With r2SCAN+D4, we obtain for a (110)-oriented surface of alpha-ThSi2-type Si₂Sr (slab thickness = 7.8 Å) a calculated band gap of 0.00 eV. Experimentally, bulk Si2Sr (P4132) has a band gap of 0.04 eV (infrared optical conductivity). With DFT-LDA, we obtain for rhombohedral MoS₂ a calculated band gap of 0.82 eV. Calculations on a (010)-oriented surface of Mg₂CdO₃ (magnesium cadmium oxide) (space group Immm) (slab thickness = 8.9 Å) with HSE06@PBE yield a calculated band gap of 3.31 eV. Calculations on La₂AuCuSe₄ (lanthanum gold copper selenide) (space group Pma2) with HSE06 hybrid DFT yield a calculated band gap of 1.73 eV. With HSEsol, we obtain for NiSnBr₆ (nickel tin bromide) (space group R3) a calculated band gap of 2.66 eV. Calculations on a (110)-oriented surface of Pd (slab thickness = 5.6 Å) with PBE+SOC yield a calculated band gap of 0.00 eV. When bulk Pd (Fm-3m) is measured, the band gap is 0 eV (a metal, no gap). With HSE06+D3(BJ), we obtain for a sheet of rhombohedral Sb₂Se₃ (space group R3̄m) (2 ML) (remark: doubtful: the step to a band edge, which was taken from another method's bands, may not hold here) a calculated band gap of 0.51 eV. In experiments on bulk Sb2Se3 (phase not stated), the band gap is 1.2 eV (direct, approximate). Calculations on a (100) film of Fe2Co5 (about 8 Å thick ({310} on the underlying cubic axes), with Ru for the outermost Fe) with DFT (PBE) yield a calculated band gap of 0.00 eV. With DFT (PBE), we obtain for GeSi₃Sn₂ (space group Cm) (remark: doubtful: the gap is so narrow that the bands may be crossed or inverted) a calculated band gap of 0.10 eV. With HSE06@PBE, we obtain for a (111)-oriented surface of antifluorite Ca₂Si (slab thickness = 4.1 Å) a calculated band gap of 0.98 eV. In experiments on bulk Ca2Si (Pnma), the band gap is 0.9 eV (298 K). Calculations on a (112̄0)-oriented surface of GaInPSb (space group R3m) (slab thickness = 6.4 Å) with HSE06+D3(BJ) yield a calculated band gap of 0.82 eV. Calculations on the Ti-Co-Ga compound Ti₂Co₃Ga (space group P6₃/mmc) with DFT (PBEsol) yield a calculated band gap of 0.00 eV. Calculations on a sheet of InS (space group R3m) (4 layers) with PBE+D3(BJ) yield a calculated band gap of 1.02 eV. In experiments on bulk InS (orthorhombic, Pnnm), the band gap is 1.9 eV. With DFT (PBE), we obtain for a (010) film of CdHg₂Te₃ (cadmium mercury telluride) (approximately 14 Å thick, {110} in cubic notation, with sulfur replacing the outermost tellurium) a calculated band gap of 0.28 eV. With HSE06 hybrid DFT, we obtain for SeTe (space group C2) a calculated band gap of 0.92 eV. When Se0.5Te0.5 (alloy, P3121) is measured, the optical gap is 0.75 eV (approximate, nominal composition, optical absorption). With r2SCAN meta-GGA, we obtain for Hf₂Se₄Te₂Zr (space group C2/m) (remark: doubtful: the gap is so narrow that the bands may be crossed or inverted) a calculated band gap of 0.14 eV.